| compound | symmetry | case | theory | atomic volume [Å^3/atom] | measured |
|---|---|---|---|---|---|
| Sn2OF2 | C2/m, no. 12 | under uniaxial strain of -0.75% in the [001] direction | rev-vdW-DF2 | 18.6 | unstrained Sn2OF2 (C2/m): volume = 18.87 Å³/atom (diffraction) |
| MgSnN2 | P3m1, no. 156 | - | LDA | 13.6 | - |